| compound | space group | case | theory | remark | result | lab value |
|---|---|---|---|---|---|---|
| monoclinic Cu3In2GaO6 | C2/m, No. 12 | - | LDA | doubtful: it includes the strain energy of another functional's geometry | mixing energy relative to CuGaO2 and CuInO2 in the R-3m structure 12.81 meV atom⁻¹ | - |
| trigonal ordered Sc0.5Ga0.5N | P3m1, No. 156 | under biaxial strain of +3% in the (0001) plane | HSE06 | - | calculated lowest direct bandgap 2.657 eV | - |
| Heusler ScNi2Sn | Fm-3m, No. 225 | - | LDA | - | K_0 158 GPa | - |
| tetragonal B2AsSb | P-4m2, No. 115 | - | LDA | - | calculated energy band gap 0.79 eV | - |
| cubic Ni3CdN | Pm-3m, No. 221 | - | PBE | - | D(E) averaged from about 0.2 eV below to about 0.2 eV above E_F 0.634 states/eV per atom | - |
| hexagonal MoZn3 | P63/mmc, No. 194 | - | PBEsol | - | ρ 8.726 g/cc; mean nearest-neighbour (NN) spacing 2.672 Å; cell length a 5.352 Å; c-axis lattice parameter 4.481 Å; Zn-site bond length averaged over the 12 nearest neighbours 2.699 Å | - |
| tetragonal ordered Ge0.5Si0.5C | P-4m2, No. 115 | -1% strain applied along the [001] axis | vdW-DF-cx | - | effective mass of electrons 0.30 m_0 | - |
| otavite (CdCO3) | R-3c | - | PBEsol | - | cell length a 4.952 Å; c-axis lattice parameter 16.22 Å; ρ 4.988 g/cc; mean nearest-neighbour (NN) spacing 1.493 Å; shortest Cd–X distance (X in the first shell) 2.296 Å; distance from cadmium to the furthest atom in its first coordination sphere 2.296 Å | a = 4.92, c = 16.296 Å (X-ray powder diffraction), density 5.03 g/cm³ (otavite) |
| Cu2Ge | P4/nmm | on the lattice of Cu2Sb | PBE | - | D(E) averaged from about 0.2 eV below to about 0.2 eV above E_F 0.414 states/eV per atom | - |
| tetragonal NiAgCu2 | P4/mmm, No. 123 | - | AM05 | - | lowest zone-center optical phonon frequency (negative if imaginary) 117.7 cm⁻¹ | - |
| BeZnS2 | P3m1 | - | PBEsol+D3(BJ) | - | calculated energy band gap 3.08 eV | - |
| cubic ordered Hf0.75Ti0.25 | Pm-3m, No. 221 | - | PBEsol | - | V/N 20.3 Å³/atom | - |